First-principles data

ThP2N4 (space group C2)
functional: HSE06
theoretical smallest direct gap: 3.21 eV

Ta3S2 (space group Aem2)
functional: r2SCAN-L
formation energy from the elements: -0.83 eV per atom

BiP5 (space group P-1), (001) surface plane
functional: r2SCAN+rVV10
ionisation energy: 4.55 eV

HfB (space group Cmcm), (001) surface plane
functional: r²SCAN
surface energy per unit area: 2.81 J m-2

cubic perovskite CaCsCl3
functional: a hybrid's calculation of manganese's light (HSE06 ΔSCF on r2SCAN+U's structure, scaled to measurement)
Mn²⁺ emission energy: 2.224 eV

Mo2Ti4Si5 (space group Ibam)
functional: r²SCAN
formation energy from the elements: -0.67 eV per atom

Sn2HgAs2 (space group R-3m), (10-14) surface plane
functional: r2SCAN+rVV10
surface energy per unit area: 0.50 J m-2

Mg8Hg16Cd7GeS32 (space group I-42m), (213) surface
functional: r²SCAN
remark: may be polar
surface energy per unit area: 0.49 J m-2

CdAuAg3 (space group P2_1/m), (20-1) surface plane
functional: r²SCAN
WF: 4.47 eV

CsEr6CI12 (space group R-3)
functional: r²SCAN
modulus of rigidity (G): 12 GPa
Young's modulus: 29 GPa

Y2SiP (space group Cmcm), (101) surface
functional: r2SCAN+rVV10
WF: 3.56 eV

Sn7MnBa24O40 (space group I-4)
functional: r²SCAN
volume per atom: 18.9 Å3/atom

Ge3As2P (space group C2/m)
functional: r²SCAN
calculated density: 4.57 g/cm³
E_compound − E_competing phases: 1 meV atom⁻¹
cohesive energy Ec: 3.51 eV per atom

Fe2MnGe3 (space group Cmmm), (001) surface plane
functional: r²SCAN
WF: 5.00 eV

ordered GaSe0.5S0.5 (space group P-3m1)
functional: an optimally tuned hybrid (PBE-based)
tuned amount of Fock exchange in the short range: 26.9 %
second central moment of the Wannier function used in the tuning procedure: 2.19 Å²

Ta3SiN (space group Cmcm)
functional: r²SCAN
volume per atom: 13.9 Å3/atom

Zn7SnO16 (space group R-3)
functional: r2SCANh
theoretical band gap with SOC: 2.79 eV
calculated density: 5.65 g/cm³
E_compound − E_competing phases: 432 meV atom⁻¹

K2NaGaP2 (space group Ibam)
functional: harmonic phonons in HSE06 (as a correction to r2SCAN's)
minimum Γ-point optical mode frequency with the HSE06 hybrid functional (imaginary modes negative): 80 cm⁻¹
highest Γ-point phonon frequency without LO-TO splitting (HSE06): 292 cm⁻¹
lowest phonon frequency at cell-doubling wavevectors (HSE06, negative if imaginary): 39 cm⁻¹
HSE06 most negative phonon frequency (0 if no imaginary modes): 0 cm⁻¹
maximum phonon frequency (HSE06): 320 cm⁻¹
mean phonon wavenumber at the HSE06 level: 165 cm⁻¹

ZrPd2Ge (space group P6_3/mmc), slab: large
functional: r²SCAN
remark: +0.75 eV and +1.83 eV on other faces
difference in adsorption energy (H minus CO) at the r2SCAN level: 1.61 eV

Zr2ScN3 (space group Immm)
functional: PBEsol
B0: 252 GPa

Ag6SiO8S (space group I4_1/amd)
functional: r²SCAN
modulus of rigidity (G): 23 GPa
Young's modulus: 64 GPa

Nb5Se2 (space group I4/mmm)
functional: r2SCAN+D4
calculated density: 7.76 g/cm³
E_compound − E_competing phases: 12 meV atom⁻¹
density of states at the Fermi energy: 0.64 per eV per atom

FeCo8Ni23 (space group P4/mmm)
functional: r²SCAN
formation energy from the elements: 0.01 eV per atom

MnRe3Hf2 (space group P6_3/mmc)
functional: r²SCAN
formation energy from the elements: -0.44 eV per atom